{"formula": "B1 LiCl", "xc": "HSE06+D3", "lattice parameter a [Å]": 4.996, "experiment": "a = 5.14 Å (rock-salt, 323 K, salt in PDMS foam, dry N2, partly dehydrated, in situ XRD)"}
{"formula": "Ba3 O15 Sr2 Ti5", "sg": "C2/m, no. 12", "xc": "HSEsol", "lattice parameter a [Å]": 16.594, "lattice parameter b [Å]": 5.536, "lattice constant c [Å]": 6.780, "β [degrees]": 105.80}
{"formula": "Al1 C3 Ta4", "sg": "P63/mmc, no. 194", "xc": "optB88-vdW", "lattice parameter a [Å]": 3.101, "lattice constant c [Å]": 24.696, "experiment": "a = 3.09, c = 23.71 Å (β, 413 MAX phase)"}
{"formula": "KI", "sg": "Fm-3m", "xc": "r2SCAN+D4", "lattice parameter a [Å]": 7.054, "experiment": "a = 7.05 Å (298 K)"}
{"formula": "TlSe-type TlS", "xc": "revPBE+D3", "lattice parameter a [Å]": 7.738, "lattice constant c [Å]": 6.868, "experiment": "a = 7.79, c = 6.8 Å (TlSe type (B37), tetragonal, X-ray diffraction)"}
{"formula": "Ge2 Hf3", "sg": "P4/mbm, no. 127", "xc": "RPBE", "lattice parameter a [Å]": 7.211, "lattice constant c [Å]": 3.740, "experiment": "a = 7.06, c = 3.72 Å (U3Si2 type)"}
{"formula": "O1 S6 Sn2 Sr2 Zn1", "sg": "P-421m, no. 113", "xc": "hybrid DFT (HSE06)", "lattice parameter a [Å]": 9.730, "lattice constant c [Å]": 6.371, "experiment": "a = 9.664, c = 6.33 Å (tetragonal)"}
{"formula": "D03-ordered Fe3Al", "xc": "LAK", "lattice parameter a [Å]": 5.914, "experiment": "a = 5.79 Å (295 K, room-temperature experimental value quoted from earlier work)"}